{"formula": "3R-gallium monoselenide", "case": "(0001)-plane biaxial strain: -1.5%", "measured": "unstrained GaSe (phase not stated): electronic permittivity 6.55, refractive index 3 (at 514 nm)", "xc": "PBE+D3(BJ)", "remark": "doubtful", "mean electronic dielectric constant ε∞": 7.920, "n∞ (orientational average)": 2.814}
{"formula": "wurtzite GaP", "sg": "P63mc", "measured": "GaP (cubic, F-43m): electronic permittivity 9.11", "xc": "DFT (PBEsol)", "remark": "doubtful", "mean electronic dielectric constant ε∞": 10.37}
{"formula": "ordered Al₀.₅In₀.₅N", "sg": "P3m1", "xc": "DFT (PBE)", "remark": "doubtful", "mean electronic dielectric constant ε∞": 6.433, "n∞ (orientational average)": 2.536}
{"formula": "ordered Ga₀.₂₅Al₀.₇₅As", "sg": "Amm2", "case": "+3% [100] uniaxial strain, lateral dimensions fixed", "xc": "DFT (PBEsol)", "remark": "doubtful: the k-mesh, or the interpolation on it, may be too coarse", "mean electronic dielectric constant ε∞": 10.88}
{"formula": "thallium arsenic selenide (Tl₃AsSe₃)", "sg": "R3m", "case": "(10-10)-plane biaxial strain: +2%", "measured": "unstrained Tl3AsSe3 (R3m): refractive index 3.15 (single crystal, at 3390 nm, light polarisation listed as perpendicular, [100] acoustic wave)", "xc": "DFT (PBE)", "remark": "doubtful", "mean electronic dielectric constant ε∞": 10.09, "n∞ (orientational average)": 3.177}
{"formula": "RbSr₂AsBr₂", "sg": "P-6m2", "xc": "r2SCAN meta-GGA", "remark": "doubtful", "mean electronic dielectric constant ε∞": 4.297, "n∞ (orientational average)": 2.073}
{"formula": "zinc-blende silver monobromide", "case": "(001)-plane biaxial strain: +1%", "measured": "unstrained AgBr (Fm-3m): electronic permittivity 4.6 (from n squared), refractive index 2.253 (at 589.3 nm)", "xc": "DFT (PBE)", "remark": "doubtful", "mean electronic dielectric constant ε∞": 4.408, "n∞ (orientational average)": 2.099}
{"formula": "ordered Sn₀.₅Si₀.₅O₂", "sg": "Cmmm", "case": "(100)-plane biaxial strain: -0.8%", "xc": "r2SCAN+D3(BJ)", "mean electronic dielectric constant ε∞": 3.829}
{"formula": "hexagonal zinc telluride", "sg": "P6₃mc", "case": "(0001)-plane biaxial strain: +3%", "measured": "unstrained ZnTe (F-43m): electronic permittivity 7.28 (300 K); unstrained ZnTe (cubic, F-43m): refractive index 2.99 (at 633 nm)", "xc": "DFT (PBEsol)", "remark": "doubtful", "mean electronic dielectric constant ε∞": 8.995, "n∞ (orientational average)": 2.999}
{"formula": "rock-salt LiBr", "sg": "Fm-3m", "measured": "electronic permittivity 3.16 (NaCl structure, 290 K), refractive index 1.778 (cubic, single crystal, at 1000 nm, 298 K)", "xc": "DFT (PBEsol)", "mean electronic dielectric constant ε∞": 3.573, "n∞ (orientational average)": 1.890, "optical anisotropy Δn (ne − no)": 0.000}
{"formula": "magnesium antimonate (MgSb₂O₆)", "sg": "P4₂/mnm", "case": "(001)-plane biaxial strain: +3%", "measured": "unstrained MgSb2O6 (bystromite, P42/mnm): refractive index 1.885 (at 589 nm)", "xc": "DFT (PBE)", "remark": "doubtful", "mean electronic dielectric constant ε∞": 4.454, "n∞ (orientational average)": 2.111}
{"formula": "barium monosulfide (BaS)", "sg": "Fm-3m", "case": "in the PbS lattice", "measured": "unstrained BaS (B1, rock salt, Fm-3m): refractive index 2.155 (at 589 nm); unstrained BaS (rock-salt, Fm-3m): electronic permittivity 4.64", "xc": "DFT (PBEsol)", "remark": "doubtful", "mean electronic dielectric constant ε∞": 6.300, "n∞ (orientational average)": 2.510}
{"formula": "Ga2InN3", "sg": "P-3m1", "measured": "Ga2InN3 (alloy, P63mc): electronic permittivity 5.48 (film, NIR-UV spectroscopic ellipsometry)", "xc": "DFT (PBE)", "remark": "doubtful", "mean electronic dielectric constant ε∞": 9.690, "n∞ (orientational average)": 3.113}
{"formula": "stannic sulfide (SnS₂)", "sg": "Fd-3m", "measured": "SnS2 (P-3m1): electronic permittivity 7.6 (in the basal plane, infrared reflectivity)", "xc": "DFT (PBE)", "remark": "doubtful", "mean electronic dielectric constant ε∞": 7.012}
{"formula": "tetragonal sodium metatantalate", "sg": "P4/mbm", "xc": "DFT (PBE)", "mean electronic dielectric constant ε∞": 5.281, "n∞ (orientational average)": 2.298, "optical anisotropy Δn (ne − no)": 0.004}
{"formula": "potassium scandium tetrafluoride (KScF₄)", "sg": "I-4m2", "xc": "r2SCAN meta-GGA", "mean electronic dielectric constant ε∞": 1.982}